- F8MoSn2 (No. 2): r2SCAN+U+rVV10 shifted to the HSE06 gap refractive index at long wavelengths 1.81, electronic permittivity 3.27, refractive index at 589 nm 1.87, birefringence at long wavelengths 0.111, birefringence at 589 nm 0.144, onset of direct absorption at 1 per μm 2.41 eV
- lead(IV) sulfide (No. 140): r2SCAN shifted to the HSE06 gap refractive index at long wavelengths 3.30, electronic permittivity 10.9, refractive index at 589 nm 3.71, birefringence at long wavelengths 0.168, birefringence at 589 nm 0.324, onset of direct absorption at 1 per μm 1.38 eV
- BeCsScTe3 (No. 63): r2SCAN+rVV10 shifted to the HSE06 gap refractive index at long wavelengths 2.60, electronic permittivity 6.77, refractive index at 589 nm 2.98, birefringence at long wavelengths 0.267, birefringence at 589 nm 0.490, onset of direct absorption at 1 per μm 1.72 eV
- I6Rb2TlV (No. 148): r2SCAN+U+rVV10 shifted to the HSE06 gap refractive index at long wavelengths 2.12, electronic permittivity 4.50, refractive index at 589 nm 2.43, birefringence at long wavelengths 0.036, birefringence at 589 nm 0.223, onset of direct absorption at 1 per μm 1.89 eV
- KCeVWO6 (Cm): r2SCAN+U shifted to the HSE06 gap refractive index at long wavelengths 2.85, electronic permittivity 8.15, refractive index at 589 nm 3.22, birefringence at long wavelengths 0.043, birefringence at 589 nm 1.802, onset of direct absorption at 1 per μm 1.53 eV
- BiMoNaO8W (No. 82): r2SCAN shifted to the HSE06 gap with spin–orbit coupling refractive index at long wavelengths 2.22, electronic permittivity 4.95, refractive index at 589 nm 2.31, birefringence at long wavelengths 0.104, birefringence at 589 nm 0.132, Abbe number 18
- Cs4O17Pu3Si4 (No. 12): r2SCAN shifted to the HSE06 gap refractive index at long wavelengths 2.23, electronic permittivity 4.95, refractive index at 589 nm 1.62, birefringence at long wavelengths 1.096, birefringence at 589 nm 0.698, onset of direct absorption at 1 per μm 1.23 eV
- CaGeO5Zr (No. 15): r2SCAN shifted to the HSE06 gap refractive index at long wavelengths 1.84, electronic permittivity 3.40, refractive index at 589 nm 1.87, birefringence at long wavelengths 0.061, birefringence at 589 nm 0.068, Abbe number 44
- In2Po4Ra (No. 97): r2SCAN+rVV10 shifted to the HSE06 gap refractive index at long wavelengths 3.08, electronic permittivity 9.51, refractive index at 589 nm 4.45, birefringence at long wavelengths 0.387, birefringence at 589 nm 0.700, onset of direct absorption at 1 per μm 1.70 eV
- ZnSiTeO6 (P-31c): r2SCAN shifted to the HSE06 gap refractive index at long wavelengths 1.88, electronic permittivity 3.53, refractive index at 589 nm 1.91, birefringence at long wavelengths 0.092, birefringence at 589 nm 0.096, Abbe number 49
- Br8Ge2NaY (No. 2): r2SCAN+rVV10 shifted to the HSE06 gap refractive index at long wavelengths 2.10, electronic permittivity 4.41, refractive index at 589 nm 2.20, birefringence at long wavelengths 0.095, birefringence at 589 nm 0.137, Abbe number 14
- AlAsHNa (No. 186): r2SCAN shifted to the HSE06 gap refractive index at long wavelengths 2.42, electronic permittivity 5.86, refractive index at 589 nm 2.61, birefringence at long wavelengths 0.301, birefringence at 589 nm 0.383, Abbe number 10
- Ba2CaS3 (Immm): r2SCAN+rVV10 shifted to the HSE06 gap refractive index at long wavelengths 2.12, electronic permittivity 4.50, refractive index at 589 nm 2.22, birefringence at long wavelengths 0.009, birefringence at 589 nm 0.013, Abbe number 15
- LiNaPdSe2 (No. 36): r2SCAN shifted to the HSE06 gap refractive index at long wavelengths 2.81, electronic permittivity 7.90, refractive index at 589 nm 3.92, birefringence at long wavelengths 0.676, birefringence at 589 nm 1.511, onset of direct absorption at 1 per μm 2.08 eV
- MoH5C9O3F3 (P1): r2SCAN+rVV10 shifted to the HSE06 gap refractive index at long wavelengths 1.85, electronic permittivity 3.42, refractive index at 589 nm 1.91, birefringence at long wavelengths 0.158, birefringence at 589 nm 0.193, Abbe number 19
- antiperovskite Ca3NSb: r2SCAN shifted to the HSE06 gap refractive index at long wavelengths 2.85, electronic permittivity 8.11, refractive index at 589 nm 3.13, onset of direct absorption at 1 per μm 1.12 eV, theoretical onset above band gap 0.02 eV, onset of direct absorption at 10 per μm 2.45 eV
- beta-lithium vanadyl phosphate: r2SCAN+U shifted to the HSE06 gap refractive index at long wavelengths 1.85, electronic permittivity 3.44, refractive index at 589 nm 1.89, birefringence at long wavelengths 0.209, birefringence at 589 nm 0.232, Abbe number 32
- RbPt2S3 (P-3m1): r2SCAN+rVV10 shifted to the HSE06 gap refractive index at long wavelengths 2.70, electronic permittivity 7.29, refractive index at 589 nm 3.11, birefringence at long wavelengths 0.592, birefringence at 589 nm 0.891, onset of direct absorption at 1 per μm 2.32 eV
- AgF6Fr2Ho (No. 225): r2SCAN shifted to the HSE06 gap (remark: 4f levels left out) refractive index at long wavelengths 1.58, electronic permittivity 2.49, refractive index at 589 nm 1.59, Abbe number 78, onset of direct absorption at 1 per μm 6.33 eV, theoretical onset above band gap 1.20 eV
- B-type gadolinium pyrosilicate: r2SCAN shifted to the HSE06 gap refractive index at long wavelengths 1.77, electronic permittivity 3.12, refractive index at 589 nm 1.78, birefringence at long wavelengths 0.027, birefringence at 589 nm 0.027, Abbe number 71
- C15H10Cl2O2 (P-1): r2SCAN+rVV10 shifted to the HSE06 gap refractive index at long wavelengths 1.94, electronic permittivity 3.78, refractive index at 589 nm 2.13, birefringence at long wavelengths 0.766, birefringence at 589 nm 1.094, onset of direct absorption at 1 per μm 2.58 eV
- Cs2MgPu2Se6 (No. 12): r2SCAN+rVV10 shifted to the HSE06 gap refractive index at long wavelengths 2.47, electronic permittivity 6.08, refractive index at 589 nm 2.61, birefringence at long wavelengths 0.456, birefringence at 589 nm 0.457, onset of direct absorption at 1 per μm 1.50 eV
- AuBr6NiRb2 (No. 139): r2SCAN+U+rVV10 shifted to the HSE06 gap refractive index at long wavelengths 2.48, electronic permittivity 6.15, refractive index at 589 nm 2.56, birefringence at long wavelengths 0.474, birefringence at 589 nm 0.425, onset of direct absorption at 1 per μm 1.50 eV
- AlMgS4V (No. 74): r2SCAN shifted to the HSE06 gap refractive index at long wavelengths 2.41, electronic permittivity 5.82, refractive index at 589 nm 2.67, birefringence at long wavelengths 0.248, birefringence at 589 nm 0.699, onset of direct absorption at 1 per μm 2.02 eV
- Cs3Pr2S6Tm (No. 12): r2SCAN+rVV10 shifted to the HSE06 gap refractive index at long wavelengths 2.18, electronic permittivity 4.74, refractive index at 589 nm 2.28, birefringence at long wavelengths 0.073, birefringence at 589 nm 0.093, Abbe number 14
- O11P2W2 (No. 58): r2SCAN shifted to the HSE06 gap refractive index at long wavelengths 1.96, electronic permittivity 3.83, refractive index at 589 nm 2.02, birefringence at long wavelengths 0.106, birefringence at 589 nm 0.108, Abbe number 22
- RbPaO2S (P4mm): r2SCAN shifted to the HSE06 gap refractive index at long wavelengths 2.15, electronic permittivity 4.61, refractive index at 589 nm 2.24, birefringence at long wavelengths 0.260, birefringence at 589 nm 0.344, Abbe number 15
- Zn(NH3)2Cl2 (Ima2): r2SCAN+rVV10 shifted to the HSE06 gap refractive index at long wavelengths 1.65, electronic permittivity 2.72, refractive index at 589 nm 1.67, birefringence at long wavelengths 0.044, birefringence at 589 nm 0.046, Abbe number 52 [observed: Zn(NH3)2Cl2 (Imma): refractive index = 1.598 (powder, at 589 nm, least principal value, grain immersion in white light)]
- K3O7Si2V (No. 63): r2SCAN+U shifted to the HSE06 gap refractive index at long wavelengths 1.66, electronic permittivity 2.76, refractive index at 589 nm 1.68, birefringence at long wavelengths 0.036, birefringence at 589 nm 0.043, Abbe number 47
- BrClNbS2 (No. 2): r2SCAN+rVV10 shifted to the HSE06 gap refractive index at long wavelengths 2.44, electronic permittivity 5.97, refractive index at 589 nm 2.60, birefringence at long wavelengths 0.218, birefringence at 589 nm 0.312, onset of direct absorption at 1 per μm 2.67 eV
- C3HgKN3S3 (No. 11): r2SCAN shifted to the HSE06 gap refractive index at long wavelengths 1.94, electronic permittivity 3.76, refractive index at 589 nm 2.02, birefringence at long wavelengths 0.397, birefringence at 589 nm 0.446, Abbe number 15 [observed: C3HgKN3S3 (phase not stated): refractive index = 1.843 (at 589 nm, middle principal value)]
- BiLi5S4 (No. 71): r2SCAN shifted to the HSE06 gap refractive index at long wavelengths 2.43, electronic permittivity 5.93, refractive index at 589 nm 2.63, birefringence at long wavelengths 0.062, birefringence at 589 nm 0.101, onset of direct absorption at 1 per μm 2.71 eV